CuGaC4PN3 [R3m] by GAM -> mean electronic relative permittivity 2.859, long-wavelength refractive index (mean over directions) 1.691, birefringence (extraordinary less ordinary index) 0.231
Al3Hg3S3IBr2 [P31m] by SOGGA (remark: doubtful) -> mean electronic relative permittivity 9.464, long-wavelength refractive index (mean over directions) 3.076
chlorargyrite (silver chloride) by r2SCAN+D3(BJ) -> mean electronic relative permittivity 4.594, long-wavelength refractive index (mean over directions) 2.143, birefringence (extraordinary less ordinary index) 0.000 [measured: electronic permittivity = 3.97, refractive index = 2]
HgZnAu2Cs2Te4 [C222] by r2SCAN -> mean electronic relative permittivity 6.206, long-wavelength refractive index (mean over directions) 2.491
CaBa2B2O6 [C2/m] by PBEsol -> mean electronic relative permittivity 3.498, long-wavelength refractive index (mean over directions) 1.870
PdCs2F6 [P-3m1], under 20 GPa pressure by LDA -> mean electronic relative permittivity 3.607, long-wavelength refractive index (mean over directions) 1.899, birefringence (extraordinary less ordinary index) 0.008
YLa3S6 [P3m1] by r2SCAN+D3(BJ) -> mean electronic relative permittivity 6.257, long-wavelength refractive index (mean over directions) 2.501, birefringence (extraordinary less ordinary index) -0.040
AlGa2BP4 [Amm2] by HLE16 -> mean electronic relative permittivity 8.332, long-wavelength refractive index (mean over directions) 2.887
InAgAt4 [I-4], +1.6% biaxial strain in (001), no Poisson relaxation by r2SCAN+D4 -> mean electronic relative permittivity 4.777, long-wavelength refractive index (mean over directions) 2.186
AcSr2NaTe2Se2 [P2/m], +3% [010] uniaxial strain by PBEsol (remark: doubtful) -> mean electronic relative permittivity 6.107, long-wavelength refractive index (mean over directions) 2.471
Nb2SrCa3O9 [P-3m1] by r2SCAN -> mean electronic relative permittivity 3.686, long-wavelength refractive index (mean over directions) 1.920, birefringence (extraordinary less ordinary index) -0.156
Cs2GeCl5I [I4mm], +1.5% biaxial strain in the (110) plane, other dimensions held by PBEsol (remark: doubtful) -> mean electronic relative permittivity 3.307, long-wavelength refractive index (mean over directions) 1.819